Calculated properties

We ran r²SCAN on ThOsPtSi2 (P4/nmm) and found that its net magnetization is 0.0 μB per atom.
When KNi5Ge3 (Cmcm) is calculated with r²SCAN, the computed Eg is 0.0 eV.
We ran r²SCAN on Ge (P-3m1) and found that its atomic volume is 23 A^3/atom. When Ge (Fd-3m) is measured, the volume is 22.64 Å³/atom (298 K, diffraction).
We ran HSE on Pb5Hg2Br10 (Amm2) and found that its computed Eg is 2.5 eV.